With RPBE, we obtain for CaB$_{2}$O$_{4}$(I) (compare: structure) a V$_{0}$ (RPBE) of 12.01 Å^3/atom and a ΔE$_{f}$ (RPBE) of -2.574 eV atom⁻¹. Experiment gives it a volume of 10.98 Å³/atom (diffraction) and a formation enthalpy of -2077 kJ/mol, or -3.075 eV/atom (298 K).

Calculations on Zr$_{5}$Sc$_{3}$N$_{8}$ in R$\bar{3}$m (compare: mixture) with RPBE yield a V$_{0}$ (RPBE) of 12.08 Å^3/atom and a ΔE$_{f}$ (RPBE) of -1.643 eV atom⁻¹.